DFT (PBE) run on MnFeGe2 in No. 4, -1.6% uniaxial strain along [100] finished: theoretical band gap Eg = 0.00 eV
WC run on HfTi2VO8 in P2 finished: highest spin moment of any atom = 0.909 μB
PET-OMAD-S (machine-learned potential) run on YGaAl2N4 in P-42m, +0.5% uniaxial strain along [001] finished: volume = 12.4 Å³ per atom
optB88-vdW run on LiCuO2 in C2/m (remark: without LO-TO splitting) finished: highest Γ-point phonon frequency = 611 cm⁻¹
DFT (PBEsol) run on 21R-SiC, -3% uniaxial strain along [1-100] finished: E_strained − E_unstrained = 13.85 meV/atom, uniaxial normal stress (compression negative) = -14.24 GPa
RPBE run on Pb2ZrTiO6 in No. 25, +2% biaxial strain in the (010) plane (remark: doubtful: it includes the strain energy of another functional's geometry) finished: E_strained − E_unstrained = -3.668 meV/atom
r²SCAN+D3(BJ) run on Ag2Ga2Se3Te in No. 156 finished: near-Fermi-level density of states (DOS, window half-width ≈ 0.4 eV) = 0.491 states/eV per atom
DFT (PBE) run on La3Co4Ge4 in Immm finished: a-axis lattice constant = 4.132 Å, b = 4.144 Å, c = 24.58 Å
PBE+D3(BJ) run on GeSiAs2Cl2 in No. 5 finished: a-axis lattice constant = 7.823 Å, b = 11.04 Å, c = 5.168 Å, density ρ = 3.032 g/cm^3, average nearest-neighbor distance = 2.179 Å, conventional unit-cell parameter β = 127.9 °
WC run on Co2Al5 in P63/mmc, +1.6% biaxial strain in the (0001) plane finished: near-Fermi-level density of states (DOS, window half-width ≈ 0.4 eV) = 0.288 states/eV per atom
PET-OMat-S (machine-learned potential) run on ordered Sc0.625In0.375N in No. 25 finished: bulk modulus = 180 GPa
DFT-LDA run on BaRbFe4As4 in No. 65, spins ferromagnetic finished: net magnetic moment μ = 0.00 μ_B/atom
DFT (PBE) run on VWO5 in No. 107, at 9 GPa finished: a-axis lattice constant = 5.082 Å, c = 8.531 Å, density ρ = 4.744 g/cm^3, average nearest-neighbor distance = 1.789 Å, mean bond length between the V site and its 5 nearest neighbours = 1.797 Å
r2SCAN meta-GGA run on CoVOF5 in No. 144 finished: highest spin moment of any atom = 2.810 μB
HSE06@PBE run on GaS, atomically thin sheet, -0.75% uniaxial strain in its plane, at right angles to a shortest lattice vector finished: electron affinity = 3.49 eV
DFT (PBEsol) run on ordered Sc0.5In0.5N in No. 123, +0.75% uniaxial strain along [001] finished: min. optical phonon freq. at Γ (imag. as negative) = 150.7 cm⁻¹
PW91 run on AlGaB2N4 in No. 38, +1% uniaxial strain along [001] finished: reciprocal of the direction-averaged inverse hole effective mass = 0.639 m_0
DFT-LDA run on GaBi in F-43m, on the lattice of GaSb finished: shear modulus (VRH average) = 23.14 GPa, modulus of elasticity (Hill average) = 62.70 GPa, elastic stiffness coefficient c11 = 91.93 GPa, elastic stiffness coefficient c12 = 61.84 GPa, elastic stiffness coefficient c44 = 30.89 GPa, Poisson's ratio (Hill) = 0.355
DFT (PBE) run on TiSiO4 in No. 65, -0.75% biaxial strain in the (010) plane (remark: without LO-TO splitting) finished: highest Γ-point phonon frequency = 845 cm⁻¹
DFT (PBEsol) run on Nb3V2N5 in Amm2, -1% biaxial strain in the (100) plane finished: near-Fermi-level density of states (DOS, window half-width ≈ 0.2 eV) = 0.138 states/eV per atom, E_strained − E_unstrained = 5.013 meV/atom, mean in-plane stress σ∥ (positive = tensile) = -8.099 GPa
DFT-LDA run on BN in No. 216 finished: volume = 5.8 Å³ per atom [expt.: volume = 5.91 Å³/atom (diffraction)]
r2SCAN meta-GGA run on TiRuO3 in No. 161, -3% biaxial strain in the (0001) plane finished: E_strained − E_unstrained = 11.89 meV/atom, mean in-plane stress σ∥ (positive = tensile) = -6.522 GPa
DFT (PBEsol) run on ordered Sn0.5Ge0.5O2 in No. 113 finished: min. optical phonon freq. at Γ (imag. as negative) = 117.7 cm⁻¹
DFT (PBE) run on ordered Hf0.5Ti0.5N in No. 59, at 1.5 GPa finished: volume = 10.6 Å³ per atom
DFT (PBEsol) run on Cu2TlS2 in No. 139 finished: near-Fermi-level density of states (DOS, window half-width ≈ 0.2 eV) = 0.534 states/eV per atom
PET-OMat-S (machine-learned potential) run on In2As3Al3N8 in Pm finished: E_f = -0.20 eV atom⁻¹
DFT (PBEsol) run on dyscrasite (Ag3Sb) in No. 25, -0.5% biaxial strain in the (001) plane finished: volume = 18.8 Å³ per atom [expt.: unstrained Ag3Sb (Pmm2): volume = 18.69 Å³/atom (diffraction)]
MACE-MPA-0 (machine-learned potential) run on TaVO5 in No. 10 finished: volume = 13.2 Å³ per atom [expt.: TaVO5 (Pnma): volume = 16.19 Å³/atom (diffraction)]
DFT (PBEsol) run on Sr2HfMnO6 in P4/mmm, +3% uniaxial strain along [100] (remark: not the ground state) finished: volume = 12.6 Å³ per atom
PET-MAD-S 1.6 (machine-learned potential) run on ZrS2 in No. 225 finished: volume = 20.3 Å³ per atom
r²SCAN+D3(BJ) run on VReSTe3 in P3m1, at 2 GPa finished: a-axis lattice constant = 3.426 Å, c = 12.76 Å, density ρ = 8.349 g/cm^3, average nearest-neighbor distance = 2.570 Å, min. V–1NN distance = 2.354 Å, longest V bond length in the first coordination shell = 2.354 Å
SevenNet-l3i5 (machine-learned potential) run on β-NiZn in No. 221 finished: E_f = -0.26 eV atom⁻¹